Computed values

Compound & Symmetry & System & Theory & Remark & Result & experimental value \\
\hline
Ac$_3$BiS$_3$ & P2$_1$3 & neutral V$_\text{S}$, S-rich & r2SCAN+rVV10 & - & E$_f$ 4.21 eV & - \\
4H-GaSb & P63mc & - & r²SCAN & - & average volume per atom 28.8 Å3/atom & - \\
Al2Te2Se & Cmc21 & Zn on Al's site & r2SCAN+rVV10, against HSE06's band edges & - & ionisation energy of the Zn acceptor (E$_A$ − E$_{VBM}$) 0.35 eV; deepest defect energy level (above the VBM or below the CBM, whichever is closer) 0.35 eV & - \\
Nb$_2$GaSi$_3$ & C2 & (130) face, sites: 1 & RPA, on RPBE's structures & - & adsorption energy ΔE$_{ads}$ of H at the random-phase approximation (RPA) level -0.32 eV & - \\
Bi$_{10}$Cu$_{11}$Sb$_2$S$_{23}$ & Pm & - & r²SCAN & - & E$_f$ -0.32 eV per atom & - \\
Na$_2$ScHf$_2$As$_3$S$_2$ & I4/mmm & face: (0 0 1) & r²SCAN & - & area fraction of {001} facets in the Wulff shape 54 % & - \\
V$_2$O(BO$_3$) & Pnma & - & r²SCAN & - & maximum local magnetic moment 1.82 Bohr magnetons; saturation magnetization 0.00 T; spin polarization ratio at the Fermi energy (absolute value) 0.00 %; magnetic energy difference ΔE = E$_{other}$ − E$_{FM}$ (lowest-energy other order) -43 meV per magnetic atom & - \\
AgNb$_2$Se$_4$ & Cmce & - & r²SCAN & - & bulk elastic modulus 59 GPa & - \\
Hf4InGaN2 & Pmmn & (001) surface & r²SCAN & - & electron work function 3.69 eV & - \\
NdTaO$_4$ & Pbca & - & r²SCAN & 4f moments left out & net spin moment 0.00 μB/atom & - \\
Ca$_6$SnO$_8$ & Fm$\bar{3}$m & - & r2SCANh & - & calculated VBM–CBM gap 4.76 eV & - \\
ZnGe$_2$I$_6$ & Pm & Ga$_\text{Ge}$ & r2SCAN+rVV10, against HSE06's band edges & relaxed again to a c axis 6% shorter than its try's & deepest defect energy level (above the VBM or below the CBM, whichever is closer) 1.05 eV; depth of the donor charge transition level from the CBM 1.73 eV; defect acceptor level above the valence band edge 1.05 eV & - \\
Cs2AuF & Pnma & - & r2SCAN+rVV10 & - & average volume per atom 34.2 Å3/atom & - \\
CaAlSnN$_3$ & Pmn2$_1$ & - & HSE & - & average volume per atom 14.1 Å3/atom & - \\
Cu$_7$Sn$_6$Bi$_3$ & R$\bar{3}$m & - & r2SCAN+rVV10 & - & ρ 9.04 g/cm³; decomposition energy ΔE$_d$ (compound minus competing phases) 53 meV/atom; E$_{coh}$ per atom 3.54 eV per atom; density of states at the Fermi energy 0.37 per eV per atom & - \\
SrSO4 & P21/c & - & r²SCAN & - & bulk elastic modulus 67 GPa & SrSO4 (celestite, Pnma): bulk modulus 82.5 GPa (isotropic polycrystalline average) \\
Pt$_{12}$CuAu$_5$ & P31m & - & r²SCAN & - & net spin moment 0.00 μB/atom & - \\
AgNiCo$_4$S$_8$ & F$\bar{4}$3m & - & r²SCAN & - & net spin moment 0.00 μB/atom & - \\
NaCa$_3$CeV$_3$O$_{13}$ & P2$_1$ & - & r2SCAN+U & - & O vacancy formation energy E$_{vac}$ at the surface 4.08 eV & - \\
ThCu4Al8 & I4/mmm & - & r²SCAN & - & calculated VBM–CBM gap 0.00 eV & - \\
Be$_5$TiN$_4$ & R3m & - & r²SCAN & - & average volume per atom 7.2 Å3/atom & - \\
FeO2 & P42/mnm & - & r²SCAN & - & average volume per atom 9.8 Å3/atom & FeO2 (P1): volume 14.21 Å³/atom (diffraction) \\
hexagonal Y$_2$O$_2$S & - & - & r2SCAN, averaged at 300 K & - & average effective mass of holes 1.14 m_0 & - \\
RbAgHfSeS2 & P21/m & - & DD-RSH-CAM with spin-orbit coupling & - & calculated VBM–CBM gap 1.70 eV & - \\